Calculated properties

According to PET-OMAD-S (machine-learned potential), NaAuSe (sodium gold selenide) (P6_3/mmc) has a mean atomic volume of 22.5 Å3/atom.

According to DFT-PBE, the (101) surface of KFe2As2 (potassium iron arsenide) (I4/mmm) (3.6 Å film) has a vacuum work function of 4.25 eV.

According to rev-vdW-DF2, the (111) surface of VIr3 (Pm-3m) (8.8 Å film) has a vacuum work function of 5.61 eV.

At the DFT-PBE level, face-centered cubic elemental silver(110) surface (4.4 Å film) shows an avg. NN distance rNN of 2.857 Å, a film thickness (nucleus to nucleus) of 2.831 Å and a shortest interatomic distance d_min of 2.831 Å.

Experiment gives SiO2 (quartz, P3121) a mean surface energy of 0.78 J/m² (powder). According to PET-OMat-S (machine-learned potential), α-quartz silicon dioxide(0001) surface (P3_221) (7.3 Å film) has an E_surf of 2.24 J/m2.

At the DFT (LDA) level, CuTiCrS4 (copper titanium chromium sulfide) (Imma) shows an electronic DOS in a window of about ±0.4 eV centered on the Fermi energy of 0.367 states/eV per atom, a spin polarization near the Fermi level of 21.81 % and a largest single-site spin moment (m_max) of 2.419 μ_B.

At the DFT-PBE level, Cd3HgTe4 (cadmium mercury telluride) (P-43m) shows a mean atomic volume of 36.9 Å3/atom.

According to PET-OMAD-S+D3(BJ) (machine-learned potential), Cd2SeTe (P3m1) has a formation energy of -0.36 eV atom⁻¹.

According to DFT (LDA), CdHgSTe(11-20) surface (R3m) (6.6 Å film) has an ionization energy of 5.56 eV.

According to DFT-PBE, the (010) surface of RuIrGe2 (ruthenium iridium germanide) (Pmn2_1) (17.6 Å film) has a vacuum work function of 4.77 eV.

At the DFT-PBEsol level, Cd4ZnSe4S (Cm) shows a calculated Eg of 0.60 eV.

According to PET-OMat-S (machine-learned potential), the (010) surface of Fe3Co2 (Fmmm) (3.9 Å film) has an E_surf of 2.35 J/m2.

According to hybrid DFT (HSE06), Ba4Zr2SnPbO12 (I4/mmm) has a calculated Eg of 2.24 eV.

According to DFT-PBEsol, B1 barium monoxide(001) surface (14.0 Å film) has an E_surf of 0.38 J/m2.

According to HSEsol, the (010) surface of InGa3AlAs5 (Imm2) (8.1 Å film) has a conduction band minimum below the vacuum level of 3.86 eV.

According to DFT-PBEsol, 2H-gold(0001) surface (12.0 Å film) has an electronic DOS in a window of about ±0.2 eV centered on the Fermi energy of 0.323 states/eV per atom.

According to DFT (LDA), the (100) surface of gallium niobate (GaNbO4) (C2/m) (11.9 Å film) has a conduction band minimum below the vacuum level of 4.78 eV.

In experiments on Nb3Ge (Pm-3n), the volume is 17.25 Å³/atom (diffraction). At the DFT-PBEsol level, A15 niobium-germanium (Pm-3n) shows a mean atomic volume of 16.9 Å3/atom.

According to DFT-PBEsol, a V_P^{0} center (site 2 of 2) in Al6P2AsSb3 (Pmm2) (48-atom cell, from the pure elements) has an energy of formation of 3.81 eV.

Measurements on AgCl (Fm-3m) find an electron affinity of 3 eV. At the DFT (LDA) level, the (001) surface of rock-salt AgCl (Fm-3m) (21.8 Å film) shows a conduction band minimum below the vacuum level of 5.07 eV.

At the PW91 level, WMoTe4 (tungsten molybdenum telluride) (Pmma) shows a calculated Eg of 0.77 eV.

At the PBE+D4 level, In2NAs(11-20) surface (P3m1) (3.9 Å film) (remark: doubtful: it includes the strain energy of another functional's geometry) shows an E_surf of 0.47 J/m2.

At the vdW-DF-cx level, a vanadium dopant on a hafnium site in HfTiN2 (hafnium titanium nitride) (P4/mmm) (1 in 8) shows an electronic DOS in a window of about ±0.4 eV centered on the Fermi energy of 0.387 states/eV per atom.

Measurements on Rb2PtC2 (P-3m1) find a volume of 26.08 Å³/atom (diffraction). At the DFT-PBE level, Rb2PtC2 (P-3m1) shows a mean atomic volume of 27.2 Å3/atom.